Calculated properties

Within r2SCAN with independent particles and HSE06's gap, LiBiSe2 (R-3m) (gap: HSE06, wavelength: 589, thickness: 500) is found to have an ion-clamped dielectric constant within the independent-particle approximation (IPA) of 11.41. Te₂SO₇ (Pmn2₁, #31) was studied in r2SCAN+rVV10, where its density ρ equals 4.65 g/cm3, its energy above the convex hull of competing phases equals -45 meV/atom and its atomization energy per atom equals 4.07 eV per atom. In the lab, Te2SO7 (Pmn21) shows a density of 4.61 g/cm³ (calculated from X-ray cell). intermetallic NbW₂Al₈ (C2/m, #12) was studied in PBE, where its volume per atom equals 15.5 Å³/atom. Within r2SCAN, intermetallic LiCd₂Bi (P4/mmm, #123) is found to have a magnetic moment per atom of 0.00 μB/atom. intermetallic CoHg₂ (P4/mmm, #123) was studied in r2SCAN, where its largest atomic magnetic moment equals 1.75 μ_B, its spontaneous magnetization equals 0.00 T, its spin polarization ratio at the Fermi energy (absolute value) equals 0.0 % and its lowest energy among non-FM spin configurations, referenced to FM equals -15.5 meV per magnetic atom. Within r2SCAN+rVV10, YBF (R-3m) is found to have a minimum plasma frequency over polarization directions of 1.32 eV, a solar absorptance of a flat surface of 70 %, a −Re(ε)/Im(ε) at a wavelength of 633 nm of 0.00, a power reflection coefficient at 633 nm of 24 %, a light transmittance τv of a layer of thickness 10 nm under daylight illumination of 58 % and a reflectivity difference ΔR between polarisations at λ = 633 nm of 6 points. the barium cadmium telluride BaCdTe₂ (Cmc2₁, #36) was studied in vdW-DF-cx, where its magnetic moment per atom equals 0.00 μB/atom. Within r2SCAN, the rubidium thallium titanium oxide RbTlTiO₃ (Cmcm, #63) (remark: without LO-TO splitting) is found to have a highest-frequency Γ mode without LO–TO splitting of 818 cm^-1. Within r2SCAN+rVV10, averaged at 300 K, the lithium strontium antimonide LiSrSb (P6₃/mmc, #194) is found to have an avg. mh* of 0.312 m0. the cerium magnesium rhodium germanide Ce₄MgRh₆Ge₆ (Im3̄m, #229) was studied in r2SCAN (remark: the magnetic order is undecided), where its largest atomic magnetic moment equals 0.79 μ_B, its spontaneous magnetization equals 0.12 T, its spin polarization ratio at the Fermi energy (absolute value) equals 74 % and its lowest energy among non-FM spin configurations, referenced to FM equals 1 meV per magnetic atom. Within G₀W₀@r2SCAN, the potassium lanthanum telluride KLaTe₂ (R3̄m, #166) (start: r²SCAN) is found to have a smallest direct quasiparticle gap from G0W0 on top of r2SCAN of 3.41 eV and a difference between the direct and fundamental band gaps (G0W0 from r2SCAN) of 0.66 eV. Li2PbMgS4 (Pmn21) was studied in r2SCAN, where its magnetic moment per atom equals 0.00 μB/atom. Os2VGa (Fm-3m) was studied in r2SCAN, where its magnetic moment per atom equals 0.00 μB/atom. Within r2SCAN, intermetallic VGaAl₂ (I4̄m2, #119) is found to have a volume per atom of 14.3 Å³/atom. the hafnium titanium antimonide Hf₂TiSb (I4̄2m, #121) was studied in r2SCAN, where its heat of formation equals -0.37 eV per atom. TaLiSi₂O₇ (P2₁, #4) was studied in DD-r2SCANH with spin-orbit coupling, where its calculated bandgap equals 7.97 eV. Within r2SCAN, NbNaO₂F₂ (P2₁/c, #14) is found to have a volume per atom of 13.3 Å³/atom. Within r2SCAN, CaSn2 (Cmcm) is found to have a volume per atom of 27.7 Å³/atom. Within r2SCAN+rVV10, thallium tetrafluoroaluminate (TlAlF₄) (P4/mmm, #123) is found to have a volume per atom of 13.7 Å³/atom. Measurements on it find a volume of 13.87 Å³/atom (diffraction). ThTeO₅ (Immm, #71) was studied in r2SCAN, where its heat of formation equals -2.32 eV per atom. AgAsS₂ (Cmc2₁, #36) was studied in r2SCAN, of the electrons alone, at long wavelengths, where its n_max − n_min equals 0.469 and its refractive index equals 3.200. Measurements on AgAsS2 (smithite, C2/c) find a refractive index of 3.27 (at 589 nm, uncertainty 0.09, strongly birefringent). Measurements on AgAsS2 (trechmannite, R-3) find a size of the birefringence of 0.05 (at 589 nm). Within r2SCAN, CaSi2H4I2 (P3m1) is found to have a CBM effective mass of 0.18 m0. Cs₅SiP₃ (Pnma, #62) was studied in HSE06, where its calculated bandgap equals 1.50 eV. PbAgOBr (P4/nmm, #129) was studied in r2SCAN, of the electrons alone, at long wavelengths, where its n_max − n_min equals 0.007 and its refractive index equals 2.386.